Computed values

Calculations on double perovskite strontium yttrium tantalate (at 8 GPa) with r2SCAN meta-GGA yield a lattice constant a of 5.727 Å, a lattice constant b of 5.795 Å, a lattice constant c of 9.926 Å, a density of 6.666 g/cm³ and a mean distance to the nearest neighbour of 2.100 Å.
Calculations on Pt2Ag3 (space group R-3m) with r2SCAN meta-GGA yield a lattice constant a of 2.814 Å, a lattice constant c of 35.50 Å, a density of 14.61 g/cm³ and a mean distance to the nearest neighbour of 2.814 Å.
With HSE06 hybrid DFT, we obtain for Ga2S2Te (space group I4_1md) ((110) biaxial strain, ε = -1%) a lattice constant a of 7.133 Å, a lattice constant c of 10.15 Å, a density of 4.259 g/cm³, a mean distance to the nearest neighbour of 2.344 Å, a shortest distance from Ga to its first shell of neighbours of 2.290 Å and a longest distance from Ga to its first shell of neighbours of 2.559 Å.
With DFT (PBEsol), we obtain for Ti2Co3Al (space group P4/mmm) a lattice constant a of 2.906 Å, a lattice constant c of 8.719 Å, a density of 6.756 g/cm³, a mean distance to the nearest neighbour of 2.505 Å, a shortest distance from Al to its first shell of neighbours of 2.510 Å and a longest distance from Al to its first shell of neighbours of 2.510 Å.
With r2SCAN meta-GGA, we obtain for CrPt7 (space group I4/mmm) (uniaxial strain ε = +1.5% along [001]) a lattice constant a of 3.897 Å, a lattice constant c of 15.96 Å, a density of 19.43 g/cm³, a mean distance to the nearest neighbour of 2.747 Å, a shortest distance from Cr to its first shell of neighbours of 2.743 Å and a longest distance from Cr to its first shell of neighbours of 2.756 Å.
Calculations on Co2NiCu2 (space group R-3m) with DFT (PBEsol) yield a lattice constant a of 2.465 Å, a lattice constant c of 30.65 Å, a density of 9.376 g/cm³ and a mean distance to the nearest neighbour of 2.450 Å.
Calculations on gamma-manganese sulfide (at 4.5 GPa) with DFT (PBEsol) (remark: not the ground state) yield a lattice constant a of 3.796 Å, a lattice constant c of 6.181 Å, a density of 3.745 g/cm³, a mean distance to the nearest neighbour of 2.321 Å, a shortest distance from Mn to its first shell of neighbours of 2.321 Å and a longest distance from Mn to its first shell of neighbours of 2.328 Å. Experimentally, MnS (wurtzite, P63mc) at ambient pressure has a density of 3.248 g/cm³. Experimentally, MnS (γ, zincite type, P63mc) at ambient pressure has a = 3.976, c = 6.432 Å.
With r2SCAN meta-GGA, we obtain for MoNiAg2Al6 (space group Amm2) (uniaxial strain ε = -1% along [100]) a lattice constant a of 4.436 Å, a lattice constant b of 4.445 Å, a lattice constant c of 15.06 Å, a density of 5.953 g/cm³, a mean distance to the nearest neighbour of 2.585 Å and a shortest distance from Al to its first shell of neighbours of 2.451 Å.
With DFT (PBEsol), we obtain for RuFe2ZnC (space group P4/mmm) (at 10 GPa) a lattice constant a of 3.709 Å, a lattice constant c of 3.923 Å, a density of 8.930 g/cm³, a mean distance to the nearest neighbour of 2.029 Å, a shortest distance from C to its first shell of neighbours of 1.854 Å and a longest distance from C to its first shell of neighbours of 1.961 Å.
Calculations on In3AlN3P (space group P3m1) with r2SCAN meta-GGA yield a lattice constant a of 3.561 Å, a lattice constant c of 11.93 Å, a density of 5.630 g/cm³ and a mean distance to the nearest neighbour of 2.119 Å.
With r2SCAN meta-GGA, we obtain for ScIn2SiS2 (space group C2/c) (at 1 GPa) a lattice constant a of 6.689 Å, a lattice constant b of 12.79 Å, a lattice constant c of 6.502 Å, a density of 4.690 g/cm³ and a mean distance to the nearest neighbour of 2.650 Å.
Calculations on copper metavanadate (CuV2O6) (space group P-1) ((001) biaxial strain, ε = -1.6%) with HSE06 hybrid DFT yield a lattice constant a of 3.539 Å, a lattice constant b of 4.979 Å, a lattice constant c of 6.858 Å, a density of 3.760 g/cm³, a mean distance to the nearest neighbour of 1.715 Å and a shortest distance from V to its first shell of neighbours of 1.627 Å. As measured, CuV2O6 (triclinic, P-1) has a = 9.168, b = 3.543, c = 6.478 Å (crystal structure determination, on the paper's own axes).
Calculations on SrRhNiBiSb (space group P4/nmm) with r2SCAN meta-GGA yield a lattice constant a of 4.616 Å, a lattice constant c of 10.43 Å, a density of 8.666 g/cm³, a mean distance to the nearest neighbour of 2.753 Å, a shortest distance from Bi to its first shell of neighbours of 2.693 Å and a longest distance from Bi to its first shell of neighbours of 2.693 Å.
Calculations on ordered Hf2Zr0.5Ti0.5N2O3 (space group Cm) (at 4 GPa) with r2SCAN meta-GGA yield a lattice constant a of 10.30 Å, a lattice constant b of 3.965 Å, a lattice constant c of 10.39 Å, a density of 7.865 g/cm³, a mean distance to the nearest neighbour of 2.040 Å and a shortest distance from N to its first shell of neighbours of 2.022 Å.
With r2SCAN meta-GGA, we obtain for Ti5Si (space group R32) a lattice constant a of 5.036 Å, a lattice constant c of 13.27 Å, a density of 4.572 g/cm³, a mean distance to the nearest neighbour of 2.730 Å, a shortest distance from Si to its first shell of neighbours of 2.698 Å and a longest distance from Si to its first shell of neighbours of 2.915 Å.
Calculations on TiRh (space group P4/mmm) with r2SCAN meta-GGA yield a lattice constant a of 2.950 Å, a lattice constant c of 3.393 Å, a density of 8.480 g/cm³, a mean distance to the nearest neighbour of 2.689 Å, a shortest distance from Rh to its first shell of neighbours of 2.689 Å and a longest distance from Rh to its first shell of neighbours of 2.950 Å. In the lab, TiRh (P4/mmm) shows a = 2.951, c = 3.354 Å (diffraction). In the lab, TiRh (phase not stated) shows a density of 8.31 g/cm³.
With DFT (PBEsol), we obtain for Fe3Co4Pd (space group Pm) (+0.75% biaxial strain in the (001) plane) a lattice constant a of 5.712 Å, a lattice constant b of 2.797 Å, a lattice constant c of 5.721 Å, a density of 9.258 g/cm³, a mean distance to the nearest neighbour of 2.407 Å and a shortest distance from Pd to its first shell of neighbours of 2.537 Å.
With HSE06+D3, we obtain for C18H14O2Se2 (space group P-1) a lattice constant a of 3.948 Å, a lattice constant b of 10.08 Å, a lattice constant c of 10.89 Å, a density of 1.765 g/cm³, a mean distance to the nearest neighbour of 1.172 Å and a shortest distance from C to its first shell of neighbours of 1.083 Å.
Calculations on AgAuZnSiS4 (space group I-4) ((001) biaxial strain, ε = -1%) with HSE06 hybrid DFT yield a lattice constant a of 5.246 Å, a lattice constant c of 11.98 Å, a density of 5.302 g/cm³, a mean distance to the nearest neighbour of 2.265 Å, a shortest distance from S to its first shell of neighbours of 2.137 Å and a longest distance from S to its first shell of neighbours of 2.552 Å.
Calculations on CaMn2P2 (space group I4/mmm) (FM ordering) with DFT (PBEsol) yield a lattice constant a of 3.812 Å, a lattice constant c of 9.885 Å, a density of 4.900 g/cm³ and a mean distance to the nearest neighbour of 2.382 Å.
With DFT (PBEsol), we obtain for Co2NiAl (space group Fm-3m) (uniaxial strain ε = +1.6% along [111]) a lattice constant a of 5.604 Å, a density of 7.683 g/cm³, a mean distance to the nearest neighbour of 2.416 Å, a shortest distance from Co to its first shell of neighbours of 2.416 Å, a longest distance from Co to its first shell of neighbours of 2.457 Å and a mean transverse strain of -0.266 %.
Calculations on ZrMoWO8 (space group Cm) (uniaxial strain ε = +0.75% along [010]) with DFT (PBEsol) yield a lattice constant a of 9.689 Å, a lattice constant b of 6.064 Å, a lattice constant c of 6.292 Å, a density of 4.537 g/cm³, a mean distance to the nearest neighbour of 1.811 Å and a shortest distance from O to its first shell of neighbours of 1.760 Å.
Calculations on WAl2 (space group P6_422) (at 4 GPa) with r2SCAN meta-GGA yield a lattice constant a of 4.792 Å, a lattice constant c of 6.714 Å, a density of 8.871 g/cm³, a mean distance to the nearest neighbour of 2.628 Å, a shortest distance from Al to its first shell of neighbours of 2.628 Å and a longest distance from Al to its first shell of neighbours of 2.791 Å. In experiments on WAl2 (P6422) at ambient pressure, a = 4.742, c = 6.606 Å (X-ray diffraction).
Calculations on ordered SbGaSe1.5Te1.5 (space group P2/m) with r2SCAN+D3(BJ) yield a lattice constant a of 6.915 Å, a lattice constant b of 4.050 Å, a lattice constant c of 9.741 Å, a density of 6.107 g/cm³, a mean distance to the nearest neighbour of 2.694 Å and a β of the conventional cell of 91.85 °.
Calculations on ordered Zr3Ga0.5Al0.5 (space group P-6m2) with r2SCAN meta-GGA yield a lattice constant a of 6.173 Å, a lattice constant c of 5.054 Å, a density of 6.411 g/cm³ and a mean distance to the nearest neighbour of 3.004 Å.
Calculations on a two-dimensional (2D) nanosheet of ordered GaTe0.25Se0.25S0.5 (uniaxially strained by -0.75% along a shortest lattice vector) with DFT (PBEsol) yield a lattice constant a of 3.726 Å, a lattice constant b of 6.470 Å, a mean distance to the nearest neighbour of 2.404 Å, a height between the outermost atoms of 5.047 Å, a shortest distance from Te to its first shell of neighbours of 2.608 Å and a longest distance from Te to its first shell of neighbours of 2.629 Å.
With r2SCAN meta-GGA, we obtain for La2NiAlO6 (space group R-3) (nonmagnetic calculation) a lattice constant a of 5.406 Å, a lattice constant c of 13.14 Å, a density of 6.885 g/cm³ and a mean distance to the nearest neighbour of 2.021 Å.
With r2SCAN meta-GGA, we obtain for SnSb2O6 (space group C2/c) a lattice constant a of 17.20 Å, a lattice constant b of 4.851 Å, a lattice constant c of 5.515 Å, a density of 6.616 g/cm³, a mean distance to the nearest neighbour of 1.977 Å and a β of the conventional cell of 90.83 °.
With r2SCAN meta-GGA, we obtain for NiPd2 (space group C2/m) (at 16 GPa) a lattice constant a of 8.838 Å, a lattice constant b of 2.677 Å, a lattice constant c of 7.067 Å, a density of 11.80 g/cm³, a mean distance to the nearest neighbour of 2.488 Å and a mean distance from the Pd site to its first shell of neighbours of 2.674 Å.
With r2SCAN meta-GGA, we obtain for NbV4Rh5 (space group P4/mmm) a lattice constant a of 2.750 Å, a lattice constant c of 18.35 Å, a density of 9.705 g/cm³, a mean distance to the nearest neighbour of 2.640 Å, a shortest distance from Nb to its first shell of neighbours of 2.750 Å and a longest distance from Nb to its first shell of neighbours of 2.822 Å.
With r2SCAN meta-GGA, we obtain for ZrTa3C4 (space group C2/m) (uniaxial strain ε = -1.6% along [100]) a lattice constant a of 10.44 Å, a lattice constant b of 3.210 Å, a lattice constant c of 5.556 Å, a density of 12.35 g/cm³, a mean distance to the nearest neighbour of 2.230 Å and a shortest distance from Zr to its first shell of neighbours of 2.299 Å.
With r2SCAN meta-GGA, we obtain for yttrium platinum borocarbide (YPt2B2C) (space group I4/mmm) (uniaxial strain ε = +2% along [001]) a lattice constant a of 3.758 Å, a lattice constant c of 11.02 Å, a density of 10.94 g/cm³, a mean distance to the nearest neighbour of 1.942 Å, a shortest distance from C to its first shell of neighbours of 1.487 Å and a longest distance from C to its first shell of neighbours of 1.487 Å. Experimentally, unstrained YPt2B2C (I4/mmm) has a = 3.79, c = 10.71 Å.